First-principles data

When Co substituting for W in WAl5 in P6322 (12.5% Co) is calculated with DFT-r2SCAN, the a is 4.853 angstrom, the lattice constant c is 8.826 angstrom, the average distance from the dopant site to its 12 nearest neighbors is 2.745 angstrom and the change in cell volume per atom is -0.701 %.
When Ba4GeP in Fddd is calculated with DFT-PBEsol, the a is 10.89 angstrom, the b is 10.92 angstrom and the lattice constant c is 15.43 angstrom.
When gallium replacing tin in SnPtS2Te2 in P3m1 (11.1% Ga) is calculated with r²SCAN+D3(BJ), the a is 3.819 angstrom, the lattice constant c is 11.90 angstrom, the average distance from the dopant site to its 6 nearest neighbors is 2.551 angstrom and the change in cell volume per atom is -0.910 %.
When bismuth replacing tin in gold tin arsenide (AuSnAs) in P3m1 (1 in 9) is calculated with DFT-r2SCAN, the a is 3.965 angstrom, the lattice constant c is 4.836 angstrom, the average distance from the dopant site to its 6 nearest neighbors is 2.912 angstrom and the change in cell volume per atom is 1.071 %.
We ran DFT-r2SCAN on tungsten replacing cadmium in monteponite (cadmium oxide) (1 in 16) and found that its a is 4.755 angstrom, its average distance from the dopant site to its 6 nearest neighbors is 1.974 angstrom and its change in cell volume per atom is 3.187 %.
When Sb substituting for Bi in a sheet of Pd5BiSe2 (1 in 4) is calculated with DFT-r2SCAN, the a is 4.164 angstrom, the z_max − z_min of the atomic positions is 6.619 angstrom, the average distance from the dopant site to its 12 nearest neighbors is 2.841 angstrom and the ΔA_atom/A_atom is -0.528 %.
We ran DFT-r2SCAN on lead replacing indium in InO (indium monoxide) in I4/mmm (5.56% Pb) and found that its a is 3.934 angstrom, its lattice constant c is 9.614 angstrom, its average distance from the dopant site to its 4 nearest neighbors is 2.285 angstrom and its change in cell volume per atom is 2.137 %.
Measurements on SrBi2O4 (C2/m) find a = 19.301, b = 4.356, c = 6.105 Å (X-ray powder diffraction, on the paper's own axes). We ran r²SCAN+D3(BJ) on strontium bismuth oxide (SrBi2O4) in C2/m and found that its a is 19.27 angstrom, its b is 4.329 angstrom and its lattice constant c is 6.037 angstrom.
We ran DFT-r2SCAN on TaNb3W2C3 in P3m1 and found that its a is 3.103 angstrom and its lattice constant c is 14.52 angstrom.
When W substituting for Nb in NbO in Pm-3m (4.17% W) is calculated with DFT-r2SCAN, the a is 4.213 angstrom, the average distance from the dopant site to its 4 nearest neighbors is 2.078 angstrom and the change in cell volume per atom is -0.373 %.
We ran DFT-r2SCAN on Cl substituting for Se in TlAuSe in C2/m (1 in 12) and found that its a is 10.71 angstrom, its b is 6.682 angstrom, its lattice constant c is 5.590 angstrom, its average distance from the dopant site to its 2 nearest neighbors is 2.412 angstrom and its change in cell volume per atom is -0.766 %.
We ran DFT-r2SCAN on Se substituting for O (site 2 of 3) in Na2ZnSi2O6 in Fdd2 (1 in 24) and found that its a is 7.204 angstrom, its b is 21.69 angstrom, its lattice constant c is 7.514 angstrom, its ⟨dNN⟩ at the dopant site is 2.187 angstrom and its change in cell volume per atom is 4.388 %.